Compound  Space group  Case  experimental value  Theory  Remark  Volume per atom [Å³/atom]
rhombohedral Ge1 Si4  R3m  -  -  r2SCAN meta-GGA  -  21
ScBiFe2O6  R3  spins alternating (0001) planes  -  vdW-DF-cx  -  12
m-HfO₂  -  -  volume = 11.53 Å³/atom (diffraction)  MACE-MPA-0 (machine-learned potential)  -  12
Au2PbP2  Cmcm  +1.5% biaxial strain in the (001) plane  unstrained Au2PbP2 (Cmcm): volume = 20.64 Å³/atom (diffraction)  DFT (PBEsol)  -  21
rhombohedral Al₄C₃  -  under uniaxial strain of +1.2% in the [1-100] direction  unstrained Al4C3 (R-3m): volume = 11.42 Å³/atom (diffraction)  DFT (PBE)  -  12
NiAs-type CrSb  P6₃/mmc  -  volume = 19.88 Å³/atom (diffraction)  MACE-MPA-0 (machine-learned potential)  -  21
rhombohedral Cu1 Mo3  R-3m  -  -  EAM (force field)  doubtful: it relaxed to a cell whose proportions differ from the given one's by over 8%  16
hexagonal Al1 B3 P4  P-6m2  -  -  PBE+D3(BJ)  -  18
W2MoSi6  C2/m  +0.5% biaxial strain in the (001) plane  -  MACE-MPA-0 (machine-learned potential)  -  14
monoclinic Cd1 In4 Se8 Zn1  C2  under uniaxial strain of +0.5% in the [001] direction  -  r2SCAN meta-GGA  -  28
3R-MoS₂  -  -1.5% biaxial strain parallel to (0001)  unstrained MoS2 (R3m): volume = 17.73 Å³/atom (diffraction)  DFT-LDA  -  16
stishovite (SiO₂)  P4₂/mnm  -  volume = 7.75 Å³/atom (diffraction)  r2SCAN+D3(BJ)-ATM  -  8
orthorhombic SrSnO₃  Pnma  -  volume = 13.07 Å³/atom (diffraction)  MACE-MPA-0 (machine-learned potential)  -  14
trigonal Ga4 S1 Se3  P3m1  -  -  DFT-LDA  -  23
tetragonal Al1 Ga3 P4  P-4m2  -  -  DFT (PBEsol)  -  20
La2BiNiO6  P4/mmm  -  -  DFT (PBEsol)  -  14